Calculated properties

Q: What does r2SCAN, fully quasi-harmonic give for LiNbTe2 (P63/mmc)?
A: The mean linear thermal expansion coefficient at 300 K within the full quasi-harmonic approximation (r2SCAN) is 17.9 ppm/°C.

Task: estimate the DFT-PBEsol result for Ba2Hg2InSn (P-6m2).
Answer: calculated E_gap 0.00 eV

Task: estimate the DFT-r2SCAN result for MgZnP (P-3m1).
Answer: net magnetic moment μ 0.00 μB/atom

Q: What does DFT-r2SCAN give for Al3O3N (R-3m)?
A: The theoretical density is 3.74 g cm⁻³, the decomposition energy (negative if stable) is 57 meV atom⁻¹ and the cohesive energy per atom is 6.21 eV per atom.
Measurements on Al3O3N (cubic, Fd-3m) find a density of 3.78 g/cm³ (calculated from lattice parameter).

Task: estimate the DFT-r2SCAN result for lithium metagermanate (Cmc21).
Answer: maximum thickness-extensional electromechanical coupling k_t² 11.3 %, maximum longitudinal piezoelectric strain coefficient 11.0 pC/N, maximum longitudinal piezoelectric stress coefficient 1.09 C/m², piezoelectric voltage coefficient g33 along the direction of its maximum 135.5 mV m/N, hydrostatic piezoelectric charge coefficient 1.3 pC/N and highest piezoelectric charge constant in shear 13.7 pC/N

Task: estimate the DFT-PBE result for Zr3CON (Imm2).
Answer: ΔHf -1.75 eV per atom

Q: What does r2SCAN+rVV10 give for NaFeSe2 (I-42d)?
A: The highest hole effective mass in any crystal direction is 7.95 m_e, the vertical energy spacing from the valence band edge to the next band below is 0.48 eV, the smallest vertical gap to the next band up among states near the conduction band edge is 0.12 eV and the smallest energy separation to the next band among states near the valence band maximum is 0.35 eV.

Q: What does phonons alone in PBEsol, at 300 K give for TiWC2 (P63/mmc)?
A: The 300 K mean free path of conduction electrons is 20.5 nm.

Task: estimate the DFT-HSE06 result for fluorite-type magnesium fluoride (Fm-3m).
Answer: volume per atom 10.0 Å^3/atom
When MgF2 (P42/mnm) is measured, the volume is 10.88 Å³/atom (diffraction).

Q: What does Boltzmann equation in r2SCAN give for Na2ZnO2 (P21/c)?
A: The proportion of κL due to wave-like phonon tunnelling at 300 K (Boltzmann equation, r2SCAN) is 20 % and the direction-averaged lattice contribution to the thermal conductivity at 300 K from Boltzmann transport theory at the r2SCAN level is 2.90 W/(m K).

Task: estimate the DFT-HSE06 result for LiLuO2 (R-3m).
Answer: ΔHf -2.94 eV per atom

Q: What does r2SCAN, fully quasi-harmonic give for ZrIrSb (F-43m)?
A: The mean linear thermal expansion coefficient at 300 K within the full quasi-harmonic approximation (r2SCAN) is 6.7 ppm/°C.

Task: estimate the HSE06+D3 result for NbS2Br2 (C2/m).
Answer: decomposition energy (negative if stable) -76 meV atom⁻¹

Q: What does r2SCAN+rVV10 give for Li5Hg3 (P63/mcm)?
A: The theoretical density is 7.16 g cm⁻³, the decomposition energy (negative if stable) is 42 meV atom⁻¹, the cohesive energy per atom is 1.58 eV per atom and the density of states at the Fermi energy is 0.39 per eV per atom.

Q: What does DFT-r2SCAN give for TlZrS2 (P63/mmc)?
A: The theoretical density is 5.72 g cm⁻³, the cohesive energy per atom is 4.77 eV per atom and the density of states at the Fermi energy is 0.507 per eV per atom.

Task: estimate the PBEsol+U+V result for SmMnSbO (P4/nmm) (element: Mn).
Answer: mean U_LR 5.33 eV, mean linear-response V (metal–ligand) 0.26 eV and PBEsol+U+V d-orbital weight at the VBM 22 %